First-principles data

When Cu3S4 (#227) (in the Co3S4 lattice) is calculated with WC, the electronic DOS in a window of about ±0.4 eV centered on the Fermi energy is 0.682 states/eV per atom.
When ordered Hf0.75Zr0.25O2 (#111) (+1% [001] uniaxial strain) is calculated with LDA, the V/N is 10.7 Å3/atom.
When hexagonal-diamond germanium is calculated with AM05, the V/N is 23.2 Å3/atom. Experimentally, Ge (Fd-3m) has a volume of 22.63 Å³/atom (298 K, diffraction).
When rock salt vanadium nitride is calculated with PBEsol, the formation enthalpy is -1.22 eV per atom. When it is measured, the formation enthalpy is -217.1 kJ/mol (298.15 K).
We ran PW91 on rock salt tin monophosphide (#225) and found that its V/N is 21.8 Å3/atom.
We ran PBE on B2 MgY and found that its bulk modulus K is 42 GPa. Experiment gives it a bulk modulus of 42 GPa (Voigt average from measured stiffnesses).
When ordered PtNiGe0.5Si1.5 (#6) (under biaxial strain of +2% in the (010) plane) is calculated with LAK, the electronic DOS in a window of about ±0.2 eV centered on the Fermi energy is 0.339 states/eV per atom.
We ran LDA on C (carbon) (#69) (shear strain of +3% between the [010] and [001] directions) and found that its strain energy per atom is -0.103 meV per atom and its shear stress is -0.136 GPa.
We ran GW (G₀W₀@PBEsol) on Sc2InN3 (#139) (under biaxial strain of -1.5% in the (001) plane) and found that its computed band-gap energy is 1.63 eV.
We ran RPBE on hcp lithium metal (shear strain of +1.8% between the [11-20] and [1-100] directions) and found that its electronic DOS in a window of about ±0.2 eV centered on the Fermi energy is 0.488 states/eV per atom, its average vF is 7.713 10⁵ m/s, its strain energy per atom is 0.171 meV per atom and its shear stress is 0.127 GPa.
When NbWSi4 (#38) (+2.4% biaxial strain in (010), no Poisson relaxation) is calculated with PBE, the electronic DOS in a window of about ±0.2 eV centered on the Fermi energy is 0.611 states/eV per atom and the average in-plane normal stress (+ tensile, − compressive) is 8.418 GPa.
We ran r2SCAN+D4+SOC on Zn2AsBr (#160) and found that its computed band-gap energy is 0.00 eV.
We ran r2SCAN+rVV10 on ScIrSi3 (#107) (uniaxial strain ∥ [110]: +4.5%, transverse dimensions constant) and found that its electronic DOS in a window of about ±0.2 eV centered on the Fermi energy is 0.283 states/eV per atom.
We ran PBEsol on Ti4Co7Ge6 (#229) (at a pressure of 4 GPa) (remark: doubtful) and found that its electronic DOS in a window of about ±0.4 eV centered on the Fermi energy is 0.603 states/eV per atom.
We ran PET-OMAD-S (machine-learned potential) on ZrSiC2 (P63mc) (+0.75% biaxial strain in the (0001) plane) and found that its V/N is 13.4 Å3/atom.
When Ag6AsPS6 (R3) (+1.2% uniaxial strain along [0001]) is calculated with PBEsol, the computed lowest direct bandgap is 1.510 eV.
We ran revTPSS on HfGeO4 (P-421m) (+1.2% biaxial strain in the (001) plane) and found that its direction-averaged hole mass mh (harmonic mean) is 1.887 m0, its strain energy per atom is 3.199 meV per atom and its average in-plane normal stress (+ tensile, − compressive) is 4.108 GPa.
When ordered Ga0.5Al0.5BN2 (#156) (at a pressure of 8 GPa) is calculated with r2SCAN+rVV10, the electronic DOS in a window of about ±0.2 eV centered on the Fermi energy is 0.342 states/eV per atom.
When LiI (lithium iodide) (#225) (at a pressure of 2 GPa) is calculated with PBE, the length of lattice vector a is 5.857 angstrom, the density is 4.426 g/cc, the average nearest-neighbor distance is 2.928 angstrom, the shortest bond length from I to its first coordination sphere is 2.928 angstrom, the first-shell I bond distance (max.) is 2.928 angstrom and the (V − V0)/V0 is -7.966 %. In experiments on LiI (cubic, Fm-3m) at ambient pressure, the density is 4.08 g/cm³. In experiments on LiI (rock salt, Fm-3m) at ambient pressure, a = 6.01 Å.
We ran LDA on ordered Sc0.25Ga0.25Al0.5N (#156) (ordered, space group P3m1, 40% unlike pairs) (remark: doubtful: it includes the strain energy of another functional's geometry) and found that its energy per atom referenced to the P3m1-ordered phase with 20% unlike pairs is 2.030 meV per atom.
We ran LDA on ordered Al0.5Ga0.5P0.75As0.25 (#6) (-1.6% [100] uniaxial strain) and found that its computed lowest direct bandgap is 1.275 eV.
We ran LDA on MoAg (P4/mmm) (+2.4% biaxial strain in the (001) plane, other dimensions held) and found that its electronic DOS in a window of about ±0.2 eV centered on the Fermi energy is 0.706 states/eV per atom, its average vF is 5.789 10⁵ m/s and its average in-plane normal stress (+ tensile, − compressive) is 11.53 GPa.
When ordered GaP0.5Sb0.25As0.25 (#8) (under biaxial strain of +2.4% in the (001) plane) is calculated with GFN1-xTB (tight binding), the V/N is 25.0 Å3/atom.
We ran WC on GdRu2 (#227) (under biaxial strain of -1.2% in the (001) plane) and found that its net magnetic moment μ is 2.24 μ_B/atom. In the lab, unstrained GdRu2 (MgZn2 type, P63/mmc) shows a saturation moment per atom of 2.1 μB (0 K).